Simulation summary

Compound  Space group  System  Functional  Remark  Result  observed
CaLa2Zn  P4/mmm  -  mBEEF  -  density of states within about 0.2 eV of the Fermi energy 0.977 states/eV per atom  -
TiRu5Al4  P4/mmm  -  PBEsol  -  heat of formation -0.67 eV per atom  -
In2PAs  P-4m2  -  PBEsol  -  VRH shear modulus G 28.61 GPa; E_VRH 74.14 GPa; single-crystal elastic constant C11 105.0 GPa; single-crystal elastic constant C12 29.38 GPa; single-crystal elastic constant C13 47.82 GPa; single-crystal elastic constant C33 83.95 GPa  -
MgCdZn2Te4  I-42m  -  r²SCAN  -  unit-cell parameter a 6.281 Å; cell length c 12.75 Å; mass density 5.134 g/cm3; average nearest-neighbor distance ⟨d_NN⟩ 2.702 Å; average distance d_avg from Te to the 4 nearest atoms 2.735 Å  -
MgGa2O4  Cmcm  -  HSE06+BSE  -  refractive index n at 589 nm with electron-hole interaction 1.962  MgGa2O4 (spinel, Fd-3m): refractive index = 1.869 (single crystal, at 800 nm, ellipsometry)
Cd5HgSe4Te2  P3m1  -  LDA  without LO-TO splitting  ω_max(Γ) 200 cm⁻¹  -
Ga3Al2AsSb4  R3m  uniaxial strain ε = -1.6% along [0001]  PBEsol  -  cell volume per atom 27.4 Å³/atom  -
Sr2AgAuO4  C2/m  -  PBEsol  -  θ_D from elastic constants 286.8 K  -
C15 ZrCo2  Fd-3m  uniaxial strain ε = -0.8% along [001]  LDA  -  density of states within about 0.2 eV of the Fermi energy 1.169 states/eV per atom; strain energy per atom 0.560 meV atom⁻¹; longitudinal stress in uniaxial tension (+) or compression (−) -1.749 GPa  -
La3ScSe4O4  C2  -  PBEsol  -  VRH shear modulus G 36.73 GPa; E_VRH 97.30 GPa; maximum zone-centre phonon frequency ω_max of the modelled cell 514.1 cm⁻¹; ν (Hill average) 0.325; aggregate compressional wave velocity V_P 4.807 km s⁻¹; transverse sound velocity v_t of the polycrystalline aggregate 2.450 km s⁻¹  -
TiTe3  P21/m  -  r2SCAN+D3(BJ)  -  mass density 6.624 g/cm3; average nearest-neighbor distance ⟨d_NN⟩ 2.815 Å; unit-cell parameter a 5.867 Å; lattice constant b 3.732 Å; cell length c 9.965 Å; ∠(a, c) of the conventional cell 98.29 deg  -
L21 TiCu2Al  -  uniaxial strain ε = -1.5% along [110]  AM05  -  cell volume per atom 13.2 Å³/atom  unstrained TiCu2Al (Fm-3m): volume = 13.66 Å³/atom (diffraction)
Nb2Pt  I4/mcm  -  PET-MAD-S 1.6 (machine-learned potential)  -  cell volume per atom 17.7 Å³/atom  -
W3Cr  Pm-3n  -  LAK  -  heat of formation 0.25 eV per atom  -
InBiS2  R3m  -  PET-OMAD-S (machine-learned potential)  -  cell volume per atom 25.4 Å³/atom  -
Mg2GeO4  Imma  uniaxial strain ε = -1% along [001]  r2SCAN+D3(BJ)  -  cell volume per atom 10.1 Å³/atom  unstrained Mg2GeO4 (Fd-3m): volume = 10.01 Å³/atom (diffraction)
AlGeTe  R-3m  -  r2SCAN+D3(BJ)  -  heat of formation -0.32 eV per atom  -
Ca2Co2BSi  Immm  -3% biaxial strain in the (100) plane, other dimensions held  PET-OMAD-S (machine-learned potential)  -  min. optical phonon freq. at Γ (imag. as negative) 105.3 cm⁻¹  -
BSe  Fmm2  -  RPA@r2SCAN  -  heat of formation -0.27 eV per atom  -
LaPO4  I41/a  -  r2SCAN+D3(BJ)-ATM  -  cell volume per atom 12.3 Å³/atom  LaPO4 (P21/c): volume = 12.79 Å³/atom (diffraction)
SnSi6C  Pm  -  PBEsol  -  heat of formation 0.22 eV per atom  -
In4Se3S  Pm  -  r2SCAN+D3(BJ)  -  average electron effective mass 0.13 m_0  -
SrC2N2Se2  C2/c  -  PBEsol  -  min. optical phonon freq. at Γ (imag. as negative) 19.97 cm⁻¹; average high-frequency dielectric constant 3.904; zero-frequency electronic refractive index (directional average) 1.976  -
Ba4Cu  Pm-3m  -  HSE06  -  min. optical phonon freq. at Γ (imag. as negative) 42.21 cm⁻¹  -
MgZn4Te5  I-4m2  -  MS-PBEl  -  heat of formation -0.53 eV per atom  -
IrRh5Ni3  P31m  -  AM05  -  density of states within about 0.2 eV of the Fermi energy 1.546 states/eV per atom; spin polarization P close to the Fermi level -11.62 %; maximum spin magnetic moment on a single atom 0.346 μ_B  -
KAg3HfSe4  P-43m  -  PBEsol+SOC  -  min. optical phonon freq. at Γ (imag. as negative) 40.14 cm⁻¹  -
ScAsO3  R3m  -  r2SCAN+D3(BJ)-ATM  -  average electron effective mass 1.12 m_0  -
Al3P2As  P3m1  -  PBEsol  -  static k value 10.9  -
Cs2Cu2SSe  Amm2  -  HSE06  -  theoretical minimum direct energy gap 2.682 eV  -
PbTe  P63/mmc  -  PBEsol  -  cell volume per atom 33.9 Å³/atom  PbTe (Fm-3m): volume = 33.60 Å³/atom (diffraction)
LiCaP  P4/nmm  -  PET-MAD-S 1.6 (machine-learned potential)  -  min. optical phonon freq. at Γ (imag. as negative) 152.1 cm⁻¹; direction-averaged lattice contribution to the thermal conductivity at 300 K 6.310 W/m-K; lattice contribution to the thermal conductivity normal to the c axis at 300 K 6.674 W/m-K; lattice thermal conductivity κ_L along c at 300 K 5.582 W/m-K; Tr(κ_L)/3 at 300 K with zero isotopic mass variance 6.498 W/m-K  -